{"compound": "AgInSb", "space_group": "P4/nmm", "method": "AM05", "electronic density of states near the Fermi level (within about 0.2 eV) [states/eV per atom]": 0.423}
{"compound": "CsCl-type cesium iodide", "method": "MS0", "average volume per atom [Å³ per atom]": 50.3, "observed": "volume = 47.62 Å³/atom (diffraction)"}
{"compound": "cubic Ti3Sn intermetallic", "space_group": "Pm-3m", "system": "[111] axis strained uniaxially by +1%", "method": "rSCAN", "calculated energy gap [eV]": 0.00}
{"compound": "tetragonal Pb4 S1 Se2 Te1", "space_group": "P4/mmm", "system": "-0.5% equibiaxial strain in (001)", "method": "r²SCAN", "calculated energy gap [eV]": 0.34}
{"compound": "orthorhombic Ca2Pt5AuAl4 intermetallic", "space_group": "Cmmm", "system": "[001] axis strained uniaxially by -0.75%", "method": "CHGNet 0.3.0 (machine-learned potential)", "remark": "without LO-TO splitting", "highest optical phonon frequency at Γ [cm-1]": 330}
{"compound": "BaAu2HfSe3S", "space_group": "P1", "method": "r²SCAN", "mh* (harmonic average over directions) [m_e]": 0.632, "VRH shear modulus G [GPa]": 8.63, "VRH Young's modulus [GPa]": 23.37, "ν (Hill average)": 0.354, "polycrystalline longitudinal elastic wave velocity vl [km/s]": 2.317}
{"compound": "tetragonal zirconium nickel silicide (ZrNiSi2)", "space_group": "P4mm", "method": "r²SCAN", "theoretical density [g/cm3]": 5.681, "mean nearest-neighbour distance [Å]": 2.434, "unit-cell parameter a [Å]": 3.796, "lattice constant c [Å]": 4.180, "⟨d⟩ from the Ni site to its 7 NNs [Å]": 2.524}
{"compound": "tetragonal Ba1 Cu2 F2 S2 Sr1", "space_group": "P4mm", "method": "PET-MAD-S 1.6 (machine-learned potential)", "enthalpy of formation [eV per atom]": -2.32}
{"compound": "orthorhombic barium copper sulfide (Ba2Cu3S5)", "space_group": "Cmmm", "method": "r²SCAN", "electronic density of states near the Fermi level (within about 0.2 eV) [states/eV per atom]": 0.320, "VRH shear modulus G [GPa]": 14.09, "VRH Young's modulus [GPa]": 38.54, "ν (Hill average)": 0.367, "polycrystalline longitudinal elastic wave velocity vl [km/s]": 3.939, "aggregate shear-wave velocity VS [km/s]": 1.804}
{"compound": "trigonal scandium lithium sulfide (ScLiS2)", "space_group": "P3m1", "method": "HISS+SOC", "remark": "without LO-TO splitting", "highest optical phonon frequency at Γ [cm-1]": 424}
{"compound": "orthorhombic AgCu2Al intermetallic", "space_group": "Ama2", "method": "GGA-PBEsol", "compression modulus [GPa]": 139}
{"compound": "BaZn2Al", "space_group": "R-3m", "method": "DFT-LDA", "wavenumber of the lowest-lying optical phonon at the Brillouin zone centre (negative if imaginary) [cm-1]": 86.39}
{"compound": "A15 Mo3Al", "space_group": "Pm-3n", "method": "LAK", "electronic density of states near the Fermi level (within about 0.4 eV) [states/eV per atom]": 0.436}
{"compound": "orthorhombic silver dicyanamide (AgC2N3)", "space_group": "Pnma", "system": "+2% equibiaxial strain in (001)", "method": "GGA-PBEsol", "average volume per atom [Å³ per atom]": 15.6, "observed": "unstrained AgC2N3 (Pnma): volume = 14.53 Å³/atom (diffraction)"}
{"compound": "rhombohedral As1 Bi1 Se3", "space_group": "R3m", "system": "P = 1 GPa", "method": "sX-LDA", "calculated direct gap Eg,dir [eV]": 0.448}
{"compound": "monoclinic rubidium radium oxide (Rb2Ra2O3)", "space_group": "C2/m", "method": "r2SCAN+D4", "electron effective mass m* [m_e]": 0.40}
{"compound": "Li2MgGeS4", "space_group": "I-4", "method": "HSE", "average volume per atom [Å³ per atom]": 20.9}
{"compound": "tetragonal barium rhodium tin germanide (BaRhSnGe2)", "space_group": "I4mm", "method": "r²SCAN", "basal-plane resistivity due to electron-phonon scattering at room temperature [μΩ·cm]": 25.83, "c-axis electron-phonon resistivity at room temperature [μΩ·cm]": 22.49, "λe-ph": 0.365, "average distance an electron travels between collisions at room temperature [nm]": 9.326}
{"compound": "Al2AsSb", "space_group": "I-42d", "method": "r²SCAN", "remark": "doubtful", "electron effective mass m* [m_e]": 0.33}
{"compound": "MnFeS2", "space_group": "P-4m2", "method": "rVV10", "remark": "doubtful", "elastic stiffness c12 [GPa]": 29.13, "elastic stiffness c13 [GPa]": 18.23, "elastic stiffness c33 [GPa]": 32.22, "elastic stiffness c44 [GPa]": 10.30, "maximum local spin moment [μB]": 2.880, "ν (Hill average)": 0.240}
{"compound": "tetragonal magnesium cadmium sulfide (MgCdS2)", "space_group": "P-4m2", "method": "MACE-MPA-0 (machine-learned potential)", "enthalpy of formation [eV per atom]": -1.03}
{"compound": "trigonal Nb4W2Mo3 intermetallic", "space_group": "P-3m1", "method": "MACE-MPA-0 (machine-learned potential)", "wavenumber of the lowest-lying optical phonon at the Brillouin zone centre (negative if imaginary) [cm-1]": 112.8}
{"compound": "orthorhombic Cd1 Hf2 Mg2 O8 Zn1", "space_group": "Imm2", "method": "HSE", "calculated direct gap Eg,dir [eV]": 4.680}
{"compound": "tetragonal copper zinc chloride (Cu2ZnCl4)", "space_group": "P-42m", "method": "GGA-PBEsol", "Debye temperature from elastic wave velocities [K]": 211.0}
{"compound": "rhombohedral manganese molybdenum sulfide (MnMo3S8)", "space_group": "R-3m", "method": "TM", "total magnetic moment per atom [μB per atom]": 0.16}
{"compound": "orthorhombic As1 P1 Rh3", "space_group": "I2_12_12_1", "system": "+1.6% equibiaxial strain in (100)", "method": "GGA-PBEsol", "remark": "without LO-TO splitting", "highest optical phonon frequency at Γ [cm-1]": 396}
{"compound": "CoPdAgIn", "space_group": "Pmmm", "system": "+4.5% shear strain between [001] and [010]", "method": "r²SCAN", "wavenumber of the lowest-lying optical phonon at the Brillouin zone centre (negative if imaginary) [cm-1]": 92.29}
{"compound": "SrCaNiGa", "space_group": "R3m", "method": "r²SCAN", "enthalpy of formation [eV per atom]": -0.31}
{"compound": "rhombohedral Pt3Cu2 intermetallic", "space_group": "R-3m", "system": "P = 12 GPa", "method": "GGA-PBEsol", "remark": "without LO-TO splitting", "highest optical phonon frequency at Γ [cm-1]": 275}
{"compound": "monoclinic Cd2 K2 O1 Se2", "space_group": "C2/m", "system": "+3% (010) biaxial strain, out-of-plane dimension fixed", "method": "GGA-PBEsol", "remark": "without LO-TO splitting", "highest optical phonon frequency at Γ [cm-1]": 532}
{"compound": "GaAsO4", "space_group": "Cmmm", "method": "vdW-DF-cx", "remark": "doubtful: it includes the strain energy of another functional's geometry", "enthalpy of formation [eV per atom]": -1.42, "observed": "GaAsO4 (P3121): formation enthalpy = -240.6 kcal/mol (298 K)"}
{"compound": "hexagonal ScPtAl intermetallic", "space_group": "P-62m", "method": "PET-MAD-S 1.6 (machine-learned potential)", "remark": "without LO-TO splitting", "highest optical phonon frequency at Γ [cm-1]": 323}